Q: What does HSE06 give for monoclinic K2CaHgF6 (P21/c)?
A: The calculated least direct gap is 5.57 eV, the calculated band gap with spin-orbit coupling is 5.20 eV and the calculated least direct gap with spin-orbit coupling is 5.44 eV.

Task: estimate the HSE06 result for tetragonal MgInCrO4 (P4122).
Answer: calculated least direct gap 3.44 eV

Q: What does HSE06 give for Ba4As2Se (Fd-3m)?
A: The calculated least direct gap is 1.65 eV and the calculated band gap with spin-orbit coupling is 1.60 eV.

Task: estimate the HSE06 result for triclinic SrCuO2(O2) (P-1).
Answer: calculated least direct gap 2.84 eV

Task: estimate the HSE06 result for rhombohedral RaSiH6 (R-3m).
Answer: calculated least direct gap 3.84 eV, calculated band gap with spin-orbit coupling 2.76 eV and calculated least direct gap with spin-orbit coupling 3.83 eV

Q: What does HSE06 give for In2S3 (C2/m)?
A: The calculated least direct gap is 1.86 eV and the calculated band gap with spin-orbit coupling is 1.80 eV.
Measurements on In2S3 (I41/amd) find a band gap of 2.12 eV (powder, optical characterisation). Measurements on In2S3 (β, I41/amd) find a smallest direct gap of 2.03 eV (300 K, optical).

Q: What does HSE06 give for Li3(NH3)12AsSe4 (I-43m)?
A: The calculated least direct gap is 3.05 eV and the calculated band gap with spin-orbit coupling is 3.00 eV.

Q: What does HSE06 give for cubic Ba2MnUO6 (Fm-3m)?
A: The calculated least direct gap is 2.31 eV and the calculated band gap with spin-orbit coupling is 2.22 eV.